First-principles data

| compound | space group | case | theory | remark | atomic volume [Å³/atom] | experiment |
|---|---|---|---|---|---|---|
| Nb3SnC | Cmcm, no. 63 | - | GGA-PBEsol | - | 15.9 | - |
| La2Ir3GaSi4 | P-4m2 | at 3 GPa | r²SCAN | - | 17.7 | - |
| KSrAs | P4/nmm, no. 129 | - | PET-OMAD-S+D3(BJ) (machine-learned potential) | - | 34.6 | - |
| ordered Mo0.75W0.25O3 | Cm, no. 8 | +1% (001) biaxial strain | rev-vdW-DF2 | - | 12.8 | - |
| Ga | R-3m, no. 166 | - | GGA-PBEsol | - | 22.0 | Ga (Cmcm): volume = 18.63 Å³/atom (220 K, diffraction) |
| Ti4SnS10 | C2/m, no. 12 | +1.2% (001) biaxial strain | r2SCAN+D3(BJ) | - | 20.4 | - |
| CuAgZnSiSe2Te2 | C2, no. 5 | - | GGA-PBEsol | - | 24.8 | - |
| In3BN4 | Imm2 | - | r²SCAN | - | 13.4 | - |
| Ba3La6CoCu2 | P-31c, no. 163 | - | MACE-MPA-0 (machine-learned potential) | - | 38.5 | - |
| Ba3BiO | Pm-3m, no. 221 | -1% (111) biaxial strain | GGA-PBEsol | - | 30.5 | - |
| Cs2PbZn2S4 | C2/m, no. 12 | - | GGA-PBEsol | - | 26.8 | - |
| In3Ga3P5As | P3m1, no. 156 | -2% [1-100] uniaxial strain | PET-MAD-S 1.6 (machine-learned potential) | - | 23.2 | - |
| ordered Cd0.5Zn0.5Se | Pmc21, no. 26 | - | PET-OMAD-S (machine-learned potential) | - | 25.1 | - |
| Mg3TeSe2 | Immm | - | OFR2 | - | 21.8 | - |
| In5AlAs2P4 | P1, no. 1 | - | PET-OMAD-S+D3(BJ) (machine-learned potential) | - | 24.6 | - |
| C4H8N3O4P | P1, no. 1 | at 4.5 gigapascals | r2SCAN+D3(BJ) | - | 7.8 | C4H8N3O4P (P1) at ambient pressure: volume = 9.61 Å³/atom (293 K, diffraction) |
| MnPt2Al | Cmmm | +2% biaxial strain in the (010) plane | r²SCAN | not the ground state | 14.8 | - |
| Li2ScGaSe2Te2 | P1, no. 1 | - | GGA-PBEsol | - | 26.4 | - |
| NaSb | P21/c | - | PET-OMAD-S (machine-learned potential) | - | 29.2 | volume = 29.80 Å³/atom (diffraction) |
| Cu2ZnSiSe2Te2 | C2 | - | GGA-PBEsol | - | 23.3 | - |
| CuCo3Al2 | P4/mmm, no. 123 | - | GGA-PBEsol | - | 11.1 | - |
| BaZn2Si | Cmcm, no. 63 | - | GGA-PBEsol | - | 22.0 | - |
| P3Cl14Br | I4/m, no. 87 | - | r²SCAN | - | 26.4 | - |
| Ag6AsPS8 | Pm | - | r²SCAN | - | 22.0 | - |
| SrMgZnSi2 | P4/nmm, no. 129 | - | GGA-PBEsol | - | 20.3 | - |
| HfCuIn | P-62m, no. 189 | +1% (0001) biaxial strain | r²SCAN | - | 18.1 | - |
| C2H3InClN | P21/m | at 0.5 GPa | PET-OMat-S+D3(BJ) (machine-learned potential) | - | 15.1 | - |
| MnP-type PdGe | Pnma, no. 62 | -2.4% (001) biaxial strain | BEEF-vdW | - | 16.6 | unstrained PdGe (Pnma): volume = 15.75 Å³/atom (diffraction) |
| Cu4NiSi2S7 | C2, no. 5 | at 3 gigapascals | PET-OMat-S (machine-learned potential) | - | 17.0 | Cu4NiSi2S7 (C2) at ambient pressure: volume = 17.69 Å³/atom (diffraction) |
| pyrochlore Bi2Sn2O7 | Fd-3m, no. 227 | +1% [110] uniaxial strain | GGA-PBEsol | - | 13.7 | - |
| LaIr2GaSi | I4mm, no. 107 | - | GGA-PBEsol | - | 17.8 | - |
| SrCa3Po4 | Pm-3m | - | vdW-DF-C09 | - | 35.0 | - |